{"formula": "huntite-type YAl3(BO3)4", "xc": "LAK", "elastic stiffness constant C33 [GPa]": 280, "elastic stiffness constant C44 [GPa]": 77.4, "elastic stiffness constant C66 [GPa]": 105, "observed": "C33 270.9 GPa (295 K, ultrasonic pulse-echo), C44 74.9 GPa (295 K, ultrasonic pulse-echo)"}
{"formula": "orthorhombic Th2Se5", "sg": "Pbcn", "case": "based on the r2SCAN crystal structure", "xc": "DFT-HSE06", "theoretical electronic band gap [eV]": 1.37}
{"formula": "monoclinic CuCd(SeO3)2", "sg": "P2_1/c", "xc": "vdW-DF3-opt2", "ΔE_f [eV per atom]": -0.94}
{"formula": "wurtz-kesterite Li2ZnSnSe4", "xc": "DFT-r2SCAN", "theoretical electronic band gap [eV]": 2.05, "observed": "band gap 2.0 eV (powder, diffuse reflectance)"}
{"formula": "hexagonal V2CAs", "sg": "P6_3/mmc", "xc": "LAK", "V spin moment [Bohr magnetons]": 0.00}
{"formula": "cubic ThO2", "sg": "Fm-3m", "xc": "revPBE", "volume per atom [Å³/atom]": 15.0, "observed": "volume 14.63 Å³/atom (diffraction)"}
{"formula": "LiIO3", "sg": "P63", "xc": "HSE06+D3", "static k value": 7.7, "observed": "static permittivity 6.6 (for longitudinal-wave transducer element)"}
{"formula": "rock-salt SrSe", "sg": "Fm-3m", "case": "on the r2SCAN+rVV10 structure", "xc": "QSGW", "theoretical smallest direct gap [eV]": 5.28, "observed": "smallest direct gap 4.47 eV (NaCl type, single crystal, 2 K, direct gap at X point)"}
{"formula": "tetragonal Na3PS4", "sg": "P-42_1c", "xc": "DFT-r2SCAN", "unit-cell edge length a [angstrom]": 6.925, "c lattice constant [angstrom]": 7.114, "observed": "a = 6.952, c = 7.076 Å (tetragonal)"}
{"formula": "fluorite CdF2", "sg": "Fm-3m", "xc": "r²SCAN-L", "unit-cell edge length a [angstrom]": 5.407, "observed": "a = 5.388 Å (cubic)"}
{"formula": "orthorhombic YbCl2", "sg": "Pbca", "xc": "r²SCAN+D4", "unit-cell edge length a [angstrom]": 6.617, "b [angstrom]": 12.914, "c lattice constant [angstrom]": 6.878, "observed": "a = 6.7, b = 13.18, c = 6.96 Å (diffraction, on the paper's own axes)"}
{"formula": "Ti4O7", "sg": "P-1", "xc": "DFT-PBE", "unit-cell edge length a [angstrom]": 5.626, "b [angstrom]": 6.948, "c lattice constant [angstrom]": 7.168, "angle between the b and c axes [°]": 64.21, "β [°]": 71.06, "lattice angle γ [°]": 75.06, "observed": "a = 5.593 Å (X-ray diffraction, on the paper's own axes)"}